We ran PBE0 on trigonal SiSe₂ (P3₁21, no. 152) (biaxial ε∥ = -0.5%, (0001) plane) and found that its computed minimum direct band gap is 3.143 eV.
We ran GGA-PBEsol on monoclinic ordered Hf₀.₅Ti₀.₅O₂ (Pc, no. 7) (-0.75% uniaxial strain parallel to [001]) and found that its hole effective mass (harmonic mean over directions) is 1.189 m0, its strain energy is 0.656 meV atom⁻¹ and its tension-positive uniaxial stress is -2.434 GPa.
We ran BLYP on tetragonal ordered Sr₀.₅Ca₀.₅TiO₃ (I4̄2m, no. 121) (biaxial ε∥ = -3.6%, (001) plane) and found that its computed minimum direct band gap is 2.436 eV.
We ran GGA-PBEsol on NbP (I41md) (-2% biaxial strain in the (001) plane) and found that its out-of-plane strain ε⊥ for the (001) orientation is 2.131 %.
When Ba3Al2Si2 (Immm) is calculated with r2SCAN meta-GGA, the DOS near EF (about ±0.2 eV) is 0.444 states/eV per atom.
When cubic SnHgAg₂ (F4̄3m, no. 216) is calculated with GGA-PBEsol, the cell volume per atom is 20.2 Å³ per atom.
When CsBaClI2 (Pmmm) is calculated with RPBE+D3, the me* is 0.46 m0.
When orthorhombic Pb₃Si₅Ge₈ (Pmm2, no. 25) is calculated with PET-MAD-S 1.6 (machine-learned potential), the compression modulus is 61 GPa.
We ran GW (G₀W₀@PBE) on tetragonal ordered Sc₀.₅Al₀.₅N (P4/mmm, no. 123) and found that its computed energy band gap is 1.92 eV.
When Ba4MgZr5O15 (Cmmm) is calculated with GGA-PBE, the lowest optical-branch frequency at the BZ center (negative for an imaginary mode) is -212.3 cm^-1.
We ran rev-vdW-DF2 on trigonal SnHfS₂Se₂ (P3m1, no. 156) (biaxial ε∥ = +1%, (0001) plane) and found that its cell volume per atom is 24.5 Å³ per atom.
When orthorhombic NiTa₂S₅ (Cmcm, no. 63) is calculated with PBE+D3(BJ), the lowest optical-branch frequency at the BZ center (negative for an imaginary mode) is 41.30 cm^-1.
We ran GGA-PBEsol on tetragonal VNb₂Hf₂N₅ (I4/mmm, no. 139) (remark: doubtful: the cells may be in different spin or electronic states, so their differences needn't come from the stated change) and found that its DOS near EF (about ±0.2 eV) is 0.452 states/eV per atom.
When Ga3AlO6 (Cm) (-1.5% biaxial strain in the (010) plane, other dimensions held) is calculated with HSE06@PBE, the computed minimum direct band gap is 4.744 eV. Experiment gives Al0.5Ga1.5O3 (alloy, monoclinic beta, C2/m) a band gap of 5.15 eV (film, XPS energy loss onset).
When AgInGa2C2 (P-3m1) (at 3 GPa) is calculated with PW91, the DOS near EF (about ±0.2 eV) is 0.249 states/eV per atom.
We ran SevenNet-l3i5 (machine-learned potential) on InGa4AlN6 (P3m1) and found that its compression modulus is 163 GPa.
We ran SCAN on trigonal Al₃NiPt (P3m1, no. 156) and found that its DOS near EF (about ±0.2 eV) is 0.197 states/eV per atom.
When cubic NiCo₃Si₈ (Pm3̄m, no. 221) (-1% uniaxial strain parallel to [110]) is calculated with r2SCAN meta-GGA, the computed energy band gap is 0.00 eV.
We ran GGA-PBE on tetragonal InCo₂Zr₂ (P4/mbm, no. 127) and found that its largest on-site spin moment is 0.000 μB.
We ran PBEsol+D3 on LiNO2 (Imm2) and found that its lowest optical-branch frequency at the BZ center (negative for an imaginary mode) is 148.9 cm^-1.
When tetragonal CdLi₂SiS₄ (I4̄, no. 82) (-1% uniaxial strain parallel to [001]) is calculated with HSE06@PBE, the computed energy band gap is 4.17 eV. Experimentally, unstrained CdLi2SiS4 (Pmn21) has a band gap of 3.76 eV.
We ran GGA-PBEsol on orthorhombic IrRu₂MoO₈ (Imm2, no. 44) (under an applied pressure of 10 GPa) and found that its DOS near EF (about ±0.4 eV) is 0.424 states/eV per atom.
We ran MEAM (force field) on cubic V₂Ti (Fd3̄m, no. 227) (+1.5% uniaxial strain parallel to [111]) and found that its cell volume per atom is 15.0 Å³ per atom.
When trigonal ordered Sn₀.₇₅Si₀.₂₅ (P3m1, no. 156) is calculated with RPBE, the computed energy band gap is 0.00 eV.